rhombohedral cesium germanium bromide in #160
functional: DFT (LDA)
volume per atom: 31.6 Å³ per atom

Lu2Ge2O5 in P-3m1
functional: DFT-PBE
remark: doubtful
volume per atom: 15.2 Å³ per atom

NiAs-type AuSn
functional: DFT-PBEsol
volume per atom: 22.5 Å³ per atom
lab value: volume 22.35 Å³/atom (diffraction)

wurtzite indium phosphide in #186, under uniaxial strain of +2% in the [0001] direction
functional: PET-MAD-S 1.6 (machine-learned potential)
volume per atom: 26.0 Å³ per atom
lab value: unstrained InP (F-43m): volume 25.27 Å³/atom (diffraction)

ordered Sc0.75Al0.25N in #65, under uniaxial strain of +2% in the [001] direction
functional: DFT-r2SCAN
volume per atom: 10.8 Å³ per atom

calcium diazenide in #139
functional: RPBE
volume per atom: 13.6 Å³ per atom

L12 PdCu3, biaxial ε_∥ = +1%, (111) plane
functional: MEAM (force field)
volume per atom: 12.2 Å³ per atom
lab value: unstrained PdCu3 (Pm-3m): volume 12.56 Å³/atom (diffraction)

WMo3S6Se2 in Cm
functional: GFN1-xTB (tight binding)
remark: doubtful: it relaxed to a cell whose proportions differ from the given one's by over 8%
volume per atom: 18.0 Å³ per atom

SrAuBi in #194, biaxial ε_∥ = +0.5%, (10-10) plane
functional: DFT-PBE
volume per atom: 31.0 Å³ per atom
lab value: unstrained SrAuBi (P63/mmc): volume 28.80 Å³/atom (diffraction)

ordered Ba0.5Sr0.5TiO3 in #123, biaxial ε_∥ = +0.75%, (001) plane
functional: DFT (LDA)
volume per atom: 12.1 Å³ per atom

PdAu4Cu3Sn4 in #12
functional: PET-OMat-S (machine-learned potential)
volume per atom: 18.9 Å³ per atom

magnesium metagermanate in #155
functional: MACE-MPA-0+D3(BJ) (machine-learned potential)
volume per atom: 9.8 Å³ per atom
lab value: MgGeO3 (C2/c): volume 10.88 Å³/atom (293 K, diffraction)

bcc Fe in Im-3m
functional: DFT-r2SCAN
volume per atom: 11.7 Å³ per atom
lab value: volume 11.78 Å³/atom (diffraction)

BaWO3 in #221
functional: AM05
volume per atom: 13.0 Å³ per atom

sodium bismuth sulfide in #43
functional: DFT-PBE
volume per atom: 24.6 Å³ per atom

Cu2PN2Br in P-6m2
functional: DFT-PBEsol
volume per atom: 11.8 Å³ per atom

sodium lanthanum sulfide in #141, initialized in the I41/amd phase
functional: SevenNet-0+D3(BJ) (machine-learned potential)
volume per atom: 24.4 Å³ per atom

ordered Hf0.5Zr0.5Mo2N3 in #156
functional: WC
volume per atom: 10.5 Å³ per atom

CdZrH6 in R-3m
functional: PET-OMAD-S (machine-learned potential)
volume per atom: 7.4 Å³ per atom

PbGe5 in #12, under uniaxial strain of +1.5% in the [100] direction
functional: DFT-PBEsol
volume per atom: 25.8 Å³ per atom

alpha-chromia, under uniaxial strain of +1.5% in the [11-20] direction
functional: DFT-PBEsol
volume per atom: 9.3 Å³ per atom
lab value: unstrained Cr2O3 (R-3c): volume 9.64 Å³/atom (298 K, diffraction)

zirconium diselenide in #29
functional: DFT (LDA)
volume per atom: 22.0 Å³ per atom

Cd2Ga2O5 in #164
functional: DFT (LDA)
volume per atom: 11.2 Å³ per atom

ordered Al0.5In0.5Sb0.625As0.375 in #156
functional: PET-OMat-S (machine-learned potential)
volume per atom: 30.7 Å³ per atom

HgCu2 in P-3m1
functional: DFT-PBE
volume per atom: 15.9 Å³ per atom

LaAgTi2O6 in #123, biaxial ε_∥ = +2.4%, (001) plane
functional: DFT-PBE
volume per atom: 12.3 Å³ per atom

TiW3 in #166
functional: DFT-PBEsol
volume per atom: 15.6 Å³ per atom

Mg2TiGeO6 in R3, +1.2% biaxial strain in the (0001) plane
functional: rigid-ion Morse (force field)
volume per atom: 10.4 Å³ per atom

rock-salt SrO in Fm-3m, -1% uniaxial strain along [001]
functional: CHGNet 0.3.0 (machine-learned potential)
volume per atom: 17.5 Å³ per atom
lab value: unstrained SrO (Fm-3m): volume 17.18 Å³/atom (diffraction)

ordered InP0.25As0.75 in #160, biaxial ε_∥ = +4.5%, (0001) plane
functional: PET-OMat-S (machine-learned potential)
volume per atom: 30.8 Å³ per atom

CuAu-ordered GaP0.5As0.5 in #115
functional: GFN1-xTB (tight binding)
volume per atom: 23.2 Å³ per atom

Y3C2I in P-3m1
functional: PET-OMAD-S (machine-learned potential)
volume per atom: 20.1 Å³ per atom